Computed values

Formula  Symmetry  System  measured  Method  Remark  Result
rock-salt zirconium nitride  Fm-3m, #225  +1.5% (110) biaxial strain  unstrained ZrN (Fm-3m): volume = 11.99 Å³/atom (diffraction)  vdW-DF  -  mean atomic volume 12.8 A^3/atom
trigonal LaScO3 (lanthanum scandate)  P3m1, #156  pressure: 3 GPa  LaScO3 (perovskite, Pnma) at ambient pressure: density = 5.786 g/cm³ (from unit-cell volume)  r2SCAN  -  lattice parameter a 3.680 Å; c lattice constant 5.783 Å; mass per unit volume 5.677 g/cc; mean nearest-neighbour distance 2.188 Å; minimum first-shell coordination distance d_min of La 2.332 Å; longest La–neighbour distance in the first coordination sphere 2.721 Å
monoclinic Bi4PO4I  C2/m, #12  -  -  PBE+D3  doubtful: the gap is so narrow that the bands may be inverted  electron effective mass m* 0.13 m0
tetragonal Al2AsSb  P-4m2, #115  +1% strain applied along the [110] axis  -  PBEsol  -  mean atomic volume 26.0 A^3/atom
rhombohedral CsBiF6 (cesium hexafluorobismuthate)  R-3, #148  +1% biaxial (0001) strain at constant perpendicular cell length  -  r2SCAN+rVV10  -  calculated smallest valence-to-conduction band gap at the same k-point 3.387 eV
Mg3Cu3As4  P-43m  +3% biaxial strain in the (001) plane  -  PBE  -  mean atomic volume 21.0 A^3/atom
rhombohedral Ca2HfZrS6  R3, #146  -  -  PBE  -  calculated smallest valence-to-conduction band gap at the same k-point 1.601 eV
orthorhombic TaVO5  Pnma, #62  -3.6% biaxial (001) strain at constant perpendicular cell length  -  r2SCAN  -  mean nearest-neighbour distance 1.740 Å; minimum first-shell coordination distance d_min of V 1.681 Å; longest V–neighbour distance in the first coordination sphere 1.703 Å
tetragonal Re2SeMoO12  P4mm, #99  -  -  PBE+U  -  calculated band gap 0.00 eV
cubic TiMoRe2  Fm-3m, #225  -2% (110) biaxial strain  -  SCAN  -  DOS within ~0.2 eV of EF 0.298 states/eV per atom; Fermi velocity averaged over the Fermi surface 4.473 10⁵ m/s; energy difference ΔE with respect to the unstrained lattice 22.63 meV per atom; average of the two in-plane principal stresses (tension taken as positive) -12.44 GPa
monoclinic NaVSi2O6  C2/c, #15  -  -  PBE+U  -  E_f -2.95 eV/atom
monoclinic CO2 (carbon dioxide)  C2, #5  -  CO2 (Pa-3): volume = 14.82 Å³/atom (150 K, diffraction)  PBEsol  -  mean atomic volume 9.2 A^3/atom